BaHfN2 (P4/nmm); DD-RSH-CAM; theoretical direct gap Eg,dir 2.530 eV [experiment: smallest direct gap 2.18 eV (298 K, diffuse reflectance)]